Compound; Symmetry; System; lab value; Functional; Result
LaGe; Cmcm; (021) surface; -; DFT-r2SCAN; vacuum work function 2.22 eV
NiTi4S8; C2/m, No. 12; -; -; DFT-r2SCAN; "calculated density 3.67 g/cm3; signed distance to the hull of all other phases (positive above) -2 meV per atom; cohesive energy Ec 5.04 eV/atom; electronic density of states at the Fermi level N(EF) 0.33 per eV per atom"
YFe3Al9; C2/m, No. 12; -; -; DFT-r2SCAN; computed energy band gap 0.00 eV
GaAl2N3; Cmc21, No. 36; -; GaAl2N3 (alloy, P63mc): band gap 4.87 eV (film, optical transmittance and reflectance); DFT-HSE06; computed Eg^dir 4.78 eV